{"formula": "rhombohedral Ce₃InC", "sg": "R3̄m", "case": "Hg-for-In substitution, 1 in 7", "xc": "GGA-PBEsol", "a [Å]": 6.934, "c-axis lattice parameter [Å]": 8.489, "average distance from the dopant site to its 12 nearest neighbors [Å]": 3.460, "volumetric strain based on volume per atom [%]": -0.349}
{"formula": "UNi4Zn", "sg": "F-43m", "xc": "r²SCAN", "a [Å]": 6.792, "measured": "a = 6.813 Å (powder, X-ray diffraction)"}
{"formula": "triclinic InAl₅P₂As₄", "sg": "P1", "xc": "GGA-PBEsol", "a [Å]": 4.013, "unit cell dimension b [Å]": 8.030, "c-axis lattice parameter [Å]": 8.971, "volumetric mass density [g/cm³]": 3.703, "⟨dNN⟩ [Å]": 2.424, "mean nearest-neighbour (NN) distance of arsenic for a coordination number of 4 [Å]": 2.477}
{"formula": "orthorhombic CdHgS₂", "sg": "Pna2₁", "case": "Cu-for-Hg substitution, 1 in 8", "xc": "r²SCAN", "a [Å]": 7.148, "unit cell dimension b [Å]": 8.272, "c-axis lattice parameter [Å]": 6.780, "average distance from the dopant site to its 4 nearest neighbors [Å]": 2.308, "volumetric strain based on volume per atom [%]": -2.569}
{"formula": "monoclinic GaAl₆As₆Sb", "sg": "Cm", "xc": "r²SCAN", "a [Å]": 17.71, "unit cell dimension b [Å]": 4.066, "c-axis lattice parameter [Å]": 9.952}
{"formula": "monoclinic YZnGeN₃", "sg": "Cc", "xc": "HSE", "a [Å]": 10.35, "unit cell dimension b [Å]": 5.910, "c-axis lattice parameter [Å]": 5.189}
{"formula": "Zr6O11", "sg": "Pmm2", "case": "Nb substituting for Zr (site 3 of 6), 8.33% Nb", "xc": "HSE", "a [Å]": 3.578, "unit cell dimension b [Å]": 3.584, "c-axis lattice parameter [Å]": 15.48, "average distance from the dopant site to its 4 nearest neighbors [Å]": 1.984, "volumetric strain based on volume per atom [%]": -0.401}
{"formula": "rhombohedral BaSrNCl", "sg": "R3m", "case": "Pb-for-Sr substitution, 1 in 7", "xc": "r²SCAN", "a [Å]": 3.962, "c-axis lattice parameter [Å]": 22.30, "average distance from the dopant site to its 3 nearest neighbors [Å]": 2.497, "volumetric strain based on volume per atom [%]": -0.058}
{"formula": "Zr5Ge4", "sg": "P63/mcm", "case": "Nb substituting for Zr (8-fold site), 1 in 20", "xc": "r²SCAN", "a [Å]": 8.313, "c-axis lattice parameter [Å]": 5.692, "average distance from the dopant site to its 8 nearest neighbors [Å]": 2.882, "volumetric strain based on volume per atom [%]": -0.791}
{"formula": "tetragonal Rh₂Pd", "sg": "I4/mmm", "case": "Ni-for-Rh substitution, 1 in 18", "xc": "r²SCAN", "remark": "doubtful: the cells may be in different spin or electronic states, so their differences needn't come from the stated change", "a [Å]": 2.709, "c-axis lattice parameter [Å]": 11.53, "average distance from the dopant site to its 12 nearest neighbors [Å]": 2.678, "volumetric strain based on volume per atom [%]": -0.223}
{"formula": "hexagonal gallium phosphide", "case": "Rh-for-Ga substitution, 1 in 18", "xc": "r²SCAN", "a [Å]": 3.845, "c-axis lattice parameter [Å]": 6.285, "average distance from the dopant site to its 4 nearest neighbors [Å]": 2.283, "volumetric strain based on volume per atom [%]": -0.534}
{"formula": "cubic Pd₃TlH", "sg": "Pm3̄m", "case": "Pb-for-Tl substitution, 1 in 7", "xc": "r²SCAN", "a [Å]": 4.099, "average distance from the dopant site to its 12 nearest neighbors [Å]": 2.900, "volumetric strain based on volume per atom [%]": 0.192}
{"formula": "TiPt₅", "case": "(100)-oriented film, about 10 Å thick", "xc": "GGA-PBEsol", "a [Å]": 3.937, "unit cell dimension b [Å]": 11.74, "⟨dNN⟩ [Å]": 2.659, "out-of-plane distance between the outermost atoms [Å]": 7.614}
{"formula": "orthorhombic aluminum tetraoxycarbide", "sg": "Cmc2₁", "case": "In-for-Al substitution (site 2 of 3), 1 in 24", "xc": "HSE", "a [Å]": 5.754, "unit cell dimension b [Å]": 8.657, "c-axis lattice parameter [Å]": 9.158, "average distance from the dopant site to its 4 nearest neighbors [Å]": 2.066, "volumetric strain based on volume per atom [%]": 2.270}
{"formula": "MgTiNi4", "sg": "F-43m", "case": "Au substituting for Ni, 1 in 16", "xc": "r²SCAN", "a [Å]": 6.739, "average distance from the dopant site to its 6 nearest neighbors [Å]": 2.487, "volumetric strain based on volume per atom [%]": 3.087}
{"formula": "rhombohedral FeCo₃Ni", "sg": "R3m", "case": "Mn-for-Fe substitution, 1 in 7", "xc": "GGA-PBEsol", "remark": "doubtful", "a [Å]": 2.455, "c-axis lattice parameter [Å]": 30.17, "average distance from the dopant site to its 12 nearest neighbors [Å]": 2.461, "volumetric strain based on volume per atom [%]": -0.425}